With mBJ, we obtain for KMoIn2F6 [Fm-3m] a maximum site-projected spin moment of 2.677 Bohr magnetons.
With PBE, we obtain for a 2D slab of HfMoZr2Te8 a heat of formation of -0.62 eV atom⁻¹.
With PBE, we obtain for L10 TaIr an average DOS within approximately ±0.2 eV of the Fermi level of 0.741 states/eV per atom and an average vF of 6.295 10⁵ m/s.
Calculations on InVO3 [Pnma] with PBEsol yield a mean atomic volume of 10.7 A^3/atom.
Measurements on unstrained Ta2O5 (Amm2) find a band gap of 4.0 eV (powder, diffuse reflectance). Calculations on ditantalum pentoxide [Pmmn] (uniaxial strain ∥ [010]: -0.75%) with HSE06@PBE yield a calculated Eg (direct) of 4.735 eV.
With PBE+D3(BJ), we obtain for AlB5P6 [Amm2] a cell length a of 6.809 angstrom, a unit cell dimension b of 3.276 angstrom, a cell length c of 17.49 angstrom, a ρ of 2.271 g cm⁻³ and an average nearest-neighbor distance ⟨dNN⟩ of 1.881 angstrom.
With PET-OMat-S (machine-learned potential), we obtain for YCd3 [Fm-3m] (under an applied pressure of 4 GPa) (remark: without LO-TO splitting) a top zone-centre optical mode of 167 cm⁻¹.
Calculations on VMoN2 [P63/mmc] (+1.6% biaxial strain in the (0001) plane, other dimensions held) with PBE yield a calculated bandgap of 0.00 eV.